RPBE gives a (11-20) slab of rhombohedral ordered In0.5Ga0.5As0.5Sb0.5 in R3m, #160 (6.4 Å slab) an ionization energy of 4.54 eV.
DFT-PBEsol predicts that a (11-20) slab of trigonal ordered Ga0.5Al0.5P in P3m1, #156 (7.6 Å slab) has an ionization energy of 5.72 eV.
DFT-r2SCAN predicts that a (11-20) slab of trigonal AsCaSbZn2 in P3m1, #156 (6.4 Å slab) has an ionization energy of 4.26 eV.
DFT-HSE06 predicts that a (10-10) slab of trigonal C6Ge5Si in P31m, #157 (14.3 Å slab) has an ionization energy of 4.83 eV.
DFT-r2SCAN gives a (010) slab of monoclinic ordered In0.2Ga0.4Al0.4As in Cm, #8 (4.1 Å slab) an ionization energy of 5.62 eV.
DFT-PBE predicts that the (11-20) surface of Al3NPAs in P3m1 (5.5 Å film) has an ionization energy of 5.10 eV.
DFT-PBE gives a (010) slab of orthorhombic ordered Zr0.25Ti0.75O2 in Cmmm, #65 (10.0 Å slab) an ionization energy of 7.08 eV.
r²SCAN+D3(BJ)-ATM gives a (110) slab of tetragonal ordered Mg0.2Zn0.8O in I4/mmm, #139 (8.5 Å slab) an ionization energy of 5.08 eV.
rev-vdW-DF2 predicts that a two-dimensional crystal of rucklidgeite (Bi2PbTe4) in R-3m, #166 (thickness of 2 layers) has an ionization energy of 5.21 eV.
r²SCAN+rVV10 gives a two-dimensional crystal of monoclinic ordered SnS0.5SeTe0.5 in Pm, #6 (thickness of 2 layers) (remark: doubtful) an ionization energy of 5.75 eV.
LAK gives the (100) surface of GeSiO4 in P21 (4.4 Å film) an ionization energy of 8.77 eV.
DFT-PBEsol gives a (010) slab of monoclinic Mg2S3Te3Zn4 in Cm, #8 (12.4 Å slab) an ionization energy of 5.46 eV.
DFT (LDA) gives a (110) slab of tetragonal ordered PbTe0.5S0.5 in P4/mmm, #123 (12.6 Å slab) an ionization energy of 4.62 eV.
PBE+D3(BJ) predicts that the (11-20) surface of MgCdTe2 in P3m1 (9.1 Å film) has an ionization energy of 5.64 eV.
HSE06@PBE predicts that a (100) slab of orthorhombic NNaO2 in Imm2, #44 (5.3 Å slab) has an ionization energy of 6.58 eV.
DFT-PBE predicts that the (110) surface of C in Fd-3m (6.3 Å film, hydrogen-capped) has an ionization energy of 3.32 eV.
DFT (LDA) predicts that a (10-10) slab of rhombohedral PbS2Sn in R-3m, #166 (5.9 Å slab) has an ionization energy of 4.73 eV.
optB88-vdW gives the (110) surface of SnGe in F-43m (8.8 Å film, hydrogen-capped) an ionization energy of 4.76 eV.
DFT-PBE gives a (010) slab of orthorhombic O4SnTi in Cmmm, #65 (13.4 Å slab) an ionization energy of 7.27 eV.
TPSS gives a two-dimensional crystal of orthorhombic GeS (thickness of 4 layers) an ionization energy of 4.90 eV. In the lab, GeS (orthorhombic (GeS-type, Pnma)) shows an ionisation energy of 5.7 eV (photoemission).
DFT-HSE06 gives a sheet of Bi2BrI5 in Cm (4 layers) (remark: doubtful) an ionization energy of 7.10 eV.
DFT-PBEsol gives a (11-20) slab of trigonal ordered Si0.5Ge0.5 in P3m1, #156 (d_slab = 3.9 Å, hydrogen termination) an ionization energy of 4.97 eV.
PBEsol+D3(BJ) gives a (11-20) slab of trigonal Cl2CuLi in P3m1, #156 (7.8 Å slab) an ionization energy of 4.70 eV.
DFT-PBE gives a (11-20) slab of trigonal BeO2Zn in P3m1, #156 (7.4 Å slab) an ionization energy of 6.01 eV.
HSE06@PBE predicts that a sheet of In2SeS in P3m1 (2 layers) has an ionization energy of 6.20 eV.
DFT-PBEsol predicts that a (100) slab of orthorhombic CLi2Sr2Te in Pmn21, #31 (8.2 Å slab) has an ionization energy of 2.51 eV.
HSE03 gives a (10-11) slab of ilmenite-type NaNbO3 in R-3, #148 (17.9 Å slab) an ionization energy of 7.47 eV.
DFT (LDA) predicts that a two-dimensional crystal of Bi3SbSe6 has an ionization energy of 5.91 eV.
DFT-PBE predicts that the (001) surface of LiInO2 in I41/amd (9.5 Å film) has an ionization energy of 5.22 eV.
HSE06@PBE predicts that the (110) surface of CaSeO3 in Pnma (7.8 Å film) has an ionization energy of 7.07 eV.
DFT-PBE gives a (10-10) slab of α-NaS (17.7 Å slab) an ionization energy of 3.75 eV.
HSE06@PBE gives a (001) slab of orthorhombic AsCd in Pbca, #61 (12.2 Å slab) an ionization energy of 4.86 eV.